Simulation summary

hexagonal AuRh (space group P-6m2); HISS; magnetic moment 0.69 μB per atom
HfTi2Li3 (space group P4/mmm); DFT (PBEsol); magnetic moment 0.14 μB per atom
trigonal CaVZnF6 (space group P312), (0001) in-plane biaxial strain of +3.6%; DFT (PBEsol); magnetic moment 0.33 μB per atom
BaFe2O6 (space group P-31m); r2SCAN+SOC (remark: not the ground state); magnetic moment 0.67 μB per atom
tetragonal BaRhCoSb2 (space group I-4m2); PBEsol+SOC; magnetic moment 0.30 μB per atom
tetragonal Li2MnSnSe4 (space group I-4), (001) in-plane biaxial strain of +3%; hybrid DFT (HSE06); magnetic moment 0.00 μB per atom
Fe2CoPtNi2 (space group P4mm), -0.8% biaxial strain in the (110) plane; DFT (r2SCAN); magnetic moment 1.59 μB per atom
rutile vanadium dioxide; AM05; magnetic moment 0.33 μB per atom
cubic MnFePtAl (space group F-43m); r2SCAN+rVV10 (remark: doubtful: the run may have ended in a false, metastable or unconverged electronic or spin state); magnetic moment 1.45 μB per atom
L12 MnPt3 (space group Pm-3m), +1.6% biaxial strain in the (110) plane, other dimensions held; PBEsol+SOC; magnetic moment 1.05 μB per atom; vs experiment: unstrained MnPt3 (Pm-3m): saturation moment per atom = 1.01 μB
tetragonal Sr2MnO2F2 (space group I4/mmm), lattice parameters set to Sr2CuO2F2 values; hybrid DFT (HSE06) (remark: doubtful: the cells may be in different spin or electronic states, so their differences needn't come from the stated change); magnetic moment 0.69 μB per atom
orthorhombic IrPdO4 (space group Cmmm); MS2; magnetic moment 0.20 μB per atom
Nd2Ni2Ga (space group Immm); DFT (r2SCAN); magnetic moment 1.31 μB per atom
tetragonal Fe2Co (space group I4/mmm), under 12 GPa pressure; OFR2; magnetic moment 2.33 μB per atom
trigonal InFeVBr6 (space group P312); DFT (r2SCAN) (remark: not the ground state; doubtful: the run may have ended in a false, metastable or unconverged electronic or spin state); magnetic moment 0.74 μB per atom
Eu2GaAl (space group R3m); rVV10; magnetic moment 3.71 μB per atom
cubic MnGa4 (space group Im-3m), (001) in-plane biaxial strain of +1%; DFT (LDA); magnetic moment 0.00 μB per atom
tetragonal La2Mn2O3Te2 (space group I4/mmm); Hartree-Fock; magnetic moment 0.00 μB per atom
CsCl-type CoHf, lattice parameters set to CoIn values; LAK; magnetic moment 0.49 μB per atom
Ni2Fe3 (space group Immm); rev-vdW-DF2; magnetic moment 1.72 μB per atom; vs experiment: Fe0.6Ni0.4 (alloy, Fm-3m): saturation moment per atom = 1.82 μB
MnRh (space group Pm-3m); DFT (LDA); magnetic moment 1.98 μB per atom
tetragonal BaMnGe (space group P4/nmm), (100) in-plane biaxial strain of -3%; WC; magnetic moment 1.14 μB per atom
Na3CrH6 (space group R-3); vdW-DF-cx; magnetic moment 0.30 μB per atom
monoclinic K2CuF2Br2 (space group C2/m); BEEF-vdW; magnetic moment 0.14 μB per atom
MgMn2Au3 (space group P4/mmm); hybrid DFT (HSE06) (remark: not the ground state); magnetic moment 1.52 μB per atom
hexagonal VPtSi (space group P63/mmc); DFT (LDA); magnetic moment 0.02 μB per atom
MoNiSn (space group P63/mmc), on the lattice of NbNiSn; r2SCAN-L; magnetic moment 0.42 μB per atom
tetragonal CrRh4 (space group I4/m); r2SCAN+rVV10; magnetic moment 0.34 μB per atom
cubic IrCo7 (space group Fm-3m); optB86b-vdW; magnetic moment 1.44 μB per atom
monoclinic HfVSi2O7 (space group C2); LDA+U; magnetic moment 0.27 μB per atom
tetragonal Ca2Fe2OS2F2 (space group I4/mmm); DFT (r2SCAN); magnetic moment 0.89 μB per atom
triclinic copper selenite (space group P-1), under 6 GPa pressure; HSE03 (remark: not the ground state); magnetic moment 0.20 μB per atom; vs experiment: CuSeO3 (Pnma) at ambient pressure: saturation moment per atom = 0.14 μB (powder, magnetometry)